| Compound | Symmetry | Case | experiment | Functional | Result |
|---|---|---|---|---|---|
| rhombohedral B₂In₅PSb₆ | R3m, rhombohedral | - | - | DFT (LDA) | DOS near EF (about ±0.4 eV) 0.100 states/eV per atom |
| orthorhombic Li₂NaS₆Se₃ | Imm2, orthorhombic | - | - | PBEsol+D3(BJ) | DOS near EF (about ±0.4 eV) 0.217 states/eV per atom |
| monoclinic Nb₄Si₄TaTi₃ | C2/m, monoclinic | - | - | DFT-PBEsol | DOS near EF (about ±0.4 eV) 0.610 states/eV per atom; polycrystalline shear modulus in the Voigt-Reuss-Hill approximation 83.99 GPa; VRH Young's modulus 218.3 GPa; ω_max(Γ) of the simulation cell 422.7 cm⁻¹; Poisson's ratio (Hill) 0.300; isotropic aggregate VP 6.406 km/s |
| trigonal Mo₃S₇SnTe | P3m1, trigonal | +1% uniaxial strain along [1-100] | - | rVV10 | DOS near EF (about ±0.4 eV) 0.119 states/eV per atom; total energy per atom referenced to zero strain 0.953 meV atom⁻¹; stress along the uniaxial loading direction (positive for tension) 1.485 GPa |
| monoclinic PtS₃SeTa | Pm, monoclinic | - | - | HSE06+D3(BJ) | DOS near EF (about ±0.4 eV) 0.217 states/eV per atom |
| tetragonal AlInZr₈ | P4/m, tetragonal | - | - | r2SCAN+SOC | DOS near EF (about ±0.4 eV) 1.010 states/eV per atom; Zr₄Al–Zr₄In mixing energy (I4/m endmembers as reference) -8.629 meV atom⁻¹ |
| trigonal CdIn₂Pd₉ | P3̄m1, trigonal | - | - | DFT (LDA) | DOS near EF (about ±0.4 eV) 0.820 states/eV per atom |
| Sr2Pd2Ag | C2/m | - | - | AM05 | DOS near EF (about ±0.4 eV) 0.369 states/eV per atom |
| triclinic Hf₅In₃Mg₃Zr | P1̄, triclinic | - | - | vdW-DF3-opt1 | DOS near EF (about ±0.4 eV) 0.840 states/eV per atom |
| tetragonal B₂BaCoIr | I4̄m2, tetragonal | - | - | DFT-HSE06 | DOS near EF (about ±0.4 eV) 0.173 states/eV per atom; ω_max(Γ) of the simulation cell 824.1 cm⁻¹ |
| monoclinic Al₂GaMoSc₂ | C2/m, monoclinic | - | - | SCAN | DOS near EF (about ±0.4 eV) 0.668 states/eV per atom |
| monoclinic ScSn₂Y | Pm, monoclinic | - | - | DFT-HSE06 | DOS near EF (about ±0.4 eV) 0.458 states/eV per atom |
| orthorhombic B₄NbNi | Cmmm, orthorhombic | on the lattice of ZrNiB4 | - | DFT-PBEsol | DOS near EF (about ±0.4 eV) 0.410 states/eV per atom |
| trigonal MoNb₂Ru₉ | P3̄m1, trigonal | - | - | r2SCAN-L | DOS near EF (about ±0.4 eV) 1.094 states/eV per atom; NbRu₃–MoRu₃ mixing energy (Pm3̄m endmembers as reference) -1.004 meV atom⁻¹ |
| Sc6AlGaSi4 | C2/m | +1.6% biaxial strain in the (001) plane | - | DFT-PBEsol | DOS near EF (about ±0.4 eV) 0.569 states/eV per atom; total energy per atom referenced to zero strain 7.207 meV atom⁻¹; average in-plane stress (tensile positive) 3.798 GPa |
| orthorhombic Al₄NiPdRu₄ | Amm2, orthorhombic | - | - | HISS | DOS near EF (about ±0.4 eV) 0.586 states/eV per atom |
| rhombohedral As₄Cd₃HgSb₄ | R3m, rhombohedral | - | - | AM05 | DOS near EF (about ±0.4 eV) 0.385 states/eV per atom |
| tetragonal LaNiO₂ | P4/mmm, tetragonal | - | - | optB88-vdW | DOS near EF (about ±0.4 eV) 0.326 states/eV per atom; largest atomic spin magnetic moment 0.000 μB |
| Sc2HfIn | P4/mmm | - | - | HSE12s | DOS near EF (about ±0.4 eV) 0.781 states/eV per atom; ω_max(Γ) of the simulation cell 245.3 cm⁻¹ |
| orthorhombic FeGe₃Mn₂ | Cmmm, orthorhombic | - | - | DFT-PBEsol | DOS near EF (about ±0.4 eV) 0.550 states/eV per atom; spin polarization near EF -19.43 %; largest atomic spin magnetic moment 1.940 μB |
| rhombohedral CoGe₃Pt₂Ti₃ | R32, rhombohedral | - | - | DFT (LDA) | DOS near EF (about ±0.4 eV) 0.680 states/eV per atom |
| SrN | C2/m | - | - | AM05 | DOS near EF (about ±0.4 eV) 0.469 states/eV per atom |
| cubic GeInSb | P2₁3, cubic | - | - | WC | DOS near EF (about ±0.4 eV) 0.593 states/eV per atom |
| pyrochlore Lu₂O₇V₂ | - | at 9 GPa | Lu2O7V2 (Fd-3m) at ambient pressure: ordered moment 0.95 μB (powder, for V, 5 K, SQUID saturation moment per V) | DFT-r2SCAN | DOS near EF (about ±0.4 eV) 0.221 states/eV per atom; spin polarization near EF 99.97 %; largest atomic spin magnetic moment 0.874 μB |